## Zn3SSeTe (space group P3m1)
DFT-HSE06 results
calculated lowest direct band-gap energy E_dir: 1.399 eV

## layered perovskite KLaTiO4, -1.6% equibiaxial strain in (001)
DFT-HSE06 results
calculated lowest direct band-gap energy E_dir: 4.262 eV
experiment: unstrained KLaTiO4 (P4/nmm): band gap = 4.09 eV (powder)

## TiGeO4 (space group #65), -0.5% equibiaxial strain in (010)
GW (G0W0 from PBE) results
calculated lowest direct band-gap energy E_dir: 2.925 eV

## zinc blende cadmium sulphide
DFT-PBE results
calculated lowest direct band-gap energy E_dir: 1.171 eV
experiment: band gap = 2.42 eV (sphalerite, 298 K)

## ZrSnPtSe6 (space group #146), +0.8% equibiaxial strain in (0001)
HSE06@PBE results
calculated lowest direct band-gap energy E_dir: 1.537 eV

## KRbH2 (space group #123)
DFT-HSE06 results
calculated lowest direct band-gap energy E_dir: 4.549 eV

## CsNaCl2 (space group #63)
DFT-PBE results
calculated lowest direct band-gap energy E_dir: 4.834 eV

## cubic rubidium selenide, at 1 GPa
SCAN results
calculated lowest direct band-gap energy E_dir: 2.658 eV

## Pb3SnTi2O9 (space group #65)
DFT-r2SCAN results
calculated lowest direct band-gap energy E_dir: 2.768 eV

## Mo2Se3Te (space group #156)
GW (G0W0 from PBE) results
remark: doubtful
calculated lowest direct band-gap energy E_dir: 1.466 eV
experiment: Mo2Se3Te (alloy, P63/mmc): optical gap = 1.42 eV (1 layer, photoluminescence peak)

## SnGe2SiO8 (space group #12), +1% [001] uniaxial strain, lateral dimensions fixed
HSE06@PBE results
calculated lowest direct band-gap energy E_dir: 3.611 eV

## TaVO5 (space group Pm), at 4.5 GPa
DFT-PBE results
calculated lowest direct band-gap energy E_dir: 1.280 eV

## rutile TiO2 (space group P42/mnm), -2.4% biaxial strain in the (100) plane
r2SCAN0 results
calculated lowest direct band-gap energy E_dir: 4.586 eV
experiment: unstrained TiO2 (rutile, P42/mnm): smallest direct gap = 3.2 eV

## 1T-hafnium diselenide, under uniaxial strain of +1.6% in the [11-20] direction
HSE06@PBE results
calculated lowest direct band-gap energy E_dir: 2.194 eV
experiment: unstrained HfSe2 (1T, P-3m1): smallest direct gap = 2.02 eV (reflectivity)

## Cd3S2Te (space group I-4m2)
HSE03 results
calculated lowest direct band-gap energy E_dir: 1.171 eV

## vacancy-ordered double perovskite cesium hafnium iodide
DFT-PBEsol results
calculated lowest direct band-gap energy E_dir: 2.040 eV

## AlTaO4 (space group P-4m2)
GW (G0W0 from PBE) results
calculated lowest direct band-gap energy E_dir: 4.693 eV

## gallium nitride (space group #225), at the lattice parameters of AlN
DFT-PBEsol results
calculated lowest direct band-gap energy E_dir: 4.548 eV
experiment: unstrained GaN (wurtzite, P63mc): band gap = 3.4 eV (at Γ)

## InAl2P3 (space group P3m1), -1% uniaxial strain along [1-100]
HSE06@PBE results
calculated lowest direct band-gap energy E_dir: 2.510 eV

## GaAl2B3N6 (space group Cm), +1.5% uniaxial strain along [010]
vdW-DF-C09 results
calculated lowest direct band-gap energy E_dir: 2.095 eV

## barium calcium tungstate (space group #87)
DFT-PBEsol results
calculated lowest direct band-gap energy E_dir: 2.932 eV
experiment: band gap = 3.6 eV (powder, diffuse reflectance)

## GaAlSb2 (space group Cm)
r2SCANh results
calculated lowest direct band-gap energy E_dir: 1.028 eV

## InB3N4 (space group #12)
HSE06@PBE results
calculated lowest direct band-gap energy E_dir: 1.343 eV

## LiCaN (space group #62)
vdW-DF results
calculated lowest direct band-gap energy E_dir: 1.501 eV